Calculated properties

Within HLE16, tetradymite Bi₂Te₂S is found to have a calculated maximum gap around the Fermi energy of 1.018 eV and a calculated E_LUMO − E_HOMO of 1.018 eV. As measured, Bi2Te2S (R-3m) has a band gap of 0.22 eV (polycrystal, from the Seebeck coefficient against temperature).
The (0001) surface of Fe₆ScGe₄ in R3̄m, #166 (thickness t = 13.1 Å) was studied in DFT (PBEsol) (remark: not the ground state), where its density of states within about 0.2 eV of the Fermi energy equals 0.951 states/eV per atom, its DOS spin polarization near EF equals -26.10 % and its largest on-site spin moment equals 2.057 μ_B.
The (112̄0) surface of layered RhLiO₂ (thickness t = 6.1 Å) was studied in DFT (r2SCAN), where its electron affinity (EA) equals 4.34 eV.
Within MGGAC, the (100) surface of RuSrSi₃ in I4mm, #107 (thickness t = 4.2 Å) is found to have a density of states within about 0.2 eV of the Fermi energy of 0.592 states/eV per atom.
Within DFT (r2SCAN), a neutral Sc-on-Pt antisite in ScPt2Zn in I4/mmm (32-atom cell) is found to have a mean radial shift ⟨Δr⟩ of the defect's first neighbours (negative if inward) of 0.035 Å and a largest displacement of a host atom of 0.115 Å.
Within OFR2, a neutral Mn-on-Ga antisite in MnPd3Ga2 in P4/mmm (24-atom cell, from the pure elements) (remark: doubtful: it includes the strain energy of another functional's geometry) is found to have a formation energy of 0.39 eV.
In₂Ba₄O in P2₁/m, #11 was studied in DFT (r2SCAN), where its density of states within about 0.4 eV of the Fermi energy equals 0.723 states/eV per atom.
An iron-for-cobalt substitution in CoSr₂O₂Cl₂ in I4/mmm, #139 (sublattice concentration 1/5) was studied in r²SCAN+rVV10 (remark: doubtful: the run may have ended in a false, metastable or unconverged electronic or spin state), where its density of states within about 0.4 eV of the Fermi energy equals 0.196 states/eV per atom and its DOS spin polarization near EF equals -72.11 %.
Within rVV10, PdAuAgIn in I-4m2 is found to have a density of states within about 0.2 eV of the Fermi energy of 0.382 states/eV per atom and an average Fermi velocity of 9.553 10⁵ m/s.
Within hybrid DFT (HSE06), AuZr in P4/nmm, #129 is found to have a density of states within about 0.2 eV of the Fermi energy of 0.420 states/eV per atom and an average Fermi velocity of 5.878 10⁵ m/s.
Within DFT (PBEsol), the (110) surface of CdZr in P4/nmm, #129 (thickness t = 8.7 Å) is found to have a WF of 3.80 eV.
Within DFT (LDA), Mn substituting for Ni (4-fold site) in CuCo3Ni2S8 in R3m (1 in 4) is found to have a density of states within about 0.4 eV of the Fermi energy of 0.519 states/eV per atom, a DOS spin polarization near EF of -2.39 %, a net spin magnetic moment per cell of 1.539 μ_B and a largest on-site spin moment of 1.760 μ_B.
Within r²SCAN+rVV10, the (101̄0) surface of Sn₃NiPt₂La₃ in P6̄2m, #189 (thickness t = 6.6 Å) is found to have a density of states within about 0.2 eV of the Fermi energy of 0.744 states/eV per atom.
Within MGGAC, the (101) surface of RhIrTi₄ in P4/mmm, #123 (thickness t = 11.6 Å) is found to have a WF of 3.39 eV.
A neutral platinum vacancy in Au₃PtY₄ in Pmm2, #25 (32-atom supercell) was studied in DFT (r2SCAN), where its mean radial shift ⟨Δr⟩ of the defect's first neighbours (negative if inward) equals 0.036 Å and its largest displacement of a host atom equals 0.104 Å.
Mn substituting for Sn in ilmenite-type ZnSnO3 in R-3 (1 in 8) was studied in DFT (r2SCAN), where its net spin magnetic moment per cell equals 3 μ_B and its largest on-site spin moment equals 2.654 μ_B.
Within DFT (PBEsol), a neutral gold vacancy (next to 5 Au and 7 Cu) in Cu₇Au₅ in C2/m, #12 (36-atom supercell) is found to have a density of states within about 0.4 eV of the Fermi energy of 0.307 states/eV per atom.
The (110) surface of alpha-dicobalt silicide (thickness t = 5.8 Å) was studied in hybrid DFT (HSE06), where its calculated band gap Eg equals 0.00 eV. In the lab, bulk Co2Si (Pnma) shows a band gap of 0 eV (metallic, no gap).
Within PET-OMat-S (machine-learned potential), a cadmium-for-chromium substitution in TaCr₃Cu₂S₈ in R3̄m, #166 (sublattice concentration 1/6) (remark: not the ground state) is found to have an energy of substitution of 1.60 eV.
The (100) surface of Y₂La₂Ge₂O in I4/mmm, #139 (thickness t = 4.5 Å) was studied in DFT (r2SCAN), where its surface energy equals 0.95 J/m^2.
Sc₄N₂Se₃ in C2/m, #12 was studied in SCAN+rVV10 (remark: doubtful: it includes the strain energy of another functional's geometry), where its heat of formation equals -2.01 eV per atom.
Within hybrid DFT (HSE06), a neutral Sn vacancy (5-fold site) in Ba2SrPd4Sn3 in P-4m2 (30-atom cell) is found to have a density of states within about 0.4 eV of the Fermi energy of 0.466 states/eV per atom.
Ir₂Ti₂Y in I4/mmm, #139 was studied in DFT (PBEsol), where its heat of formation equals -0.78 eV per atom.
The (110) surface of Zn₂Hf₃ in P4/mmm, #123 (thickness t = 4.6 Å) was studied in hybrid DFT (HSE06), where its calculated band gap Eg equals 0.00 eV.